crystal	space group	case	experiment	functional	calculated bandgap [eV]
Rb3K2CuAsP	R3m	-	-	HSE	1.4
Cd5Se3Te2(100) slab	I-4m2, No. 119	4.4 Å film	CdSe0.6Te0.4 (hexagonal, P63mc): band gap = 1.55 eV (film, optical absorption)	HISS	2.8